DFT results

## intermetallic Mg₄MnRu₃Al₄ (Immm, #71)
MACE-MPA-0 (machine-learned potential) results
bulk modulus K: 80 GPa

## titanium tin platinum sulfide TiSnPtS₆ (R3, #146), at 4 GPa
r²SCAN+D3(BJ) results
mean atomic volume: 18.9 Å^3/atom

## magnesium cadmium oxide Mg₂Cd₃O₅ (Imm2, #44)
r²SCAN+D3(BJ)-ATM results
remark: doubtful: it includes the strain energy of another functional's geometry
ΔH_f: -1.83 eV atom⁻¹

## Bi2OS2 (P4/nmm)
HSEsol results
calculated E_g: 1.32 eV
experiment: band gap 0.99 eV (tetragonal layered, CeOBiS2 type, powder, diffuse reflectance)

## GeV₂C₂Sn (P3m1, #156), at the lattice parameters of GeSi₂C₂Sn
r2SCAN results
⟨d_NN⟩: 2.062 Å
mean first-shell distance at the V site: 2.007 Å

## CdZn₂S₂Se (C222, #21), (001) biaxial strain, ε_∥ = +1.5%, ε_⊥ = 0
r2SCAN results
lowest zone-center optical phonon frequency (negative if imaginary): 32.06 cm-1

## Nd₂Ni₂GeSi (P6̄m2, #187)
MGGAC results
mean density of states in a window of roughly ±0.2 eV centred on E_F: 0.858 states/eV per atom
spin polarization near the Fermi level: 43.60 %
highest spin moment of any atom: 2.732 μB

## 4H-tin disulfide
rev-vdW-DF2 results
calculated smallest direct gap: 1.282 eV
experiment: SnS2 (CdI2 type (C6), P-3m1): smallest direct gap 2.88 eV (direct transition, optical absorption)

## Sr2SiF8 (C2/m)
LDA results
mean atomic volume: 13.4 Å^3/atom

## Cu₃Al₃Se₄S₂ (Cm, #8)
HSE06 results
ΔH_f: -0.74 eV atom⁻¹

## In₃Ga₂P₄Sb (Cm, #8), applied [100]–[010] shear of +2.25%
PBEsol results
lowest zone-center optical phonon frequency (negative if imaginary): 53.71 cm-1

## barium scandium ruthenium oxide Ba₂ScRuO₆ (Fm3̄m, #225)
HSE06 results
remark: not the ground state
lowest zone-center optical phonon frequency (negative if imaginary): 119.8 cm-1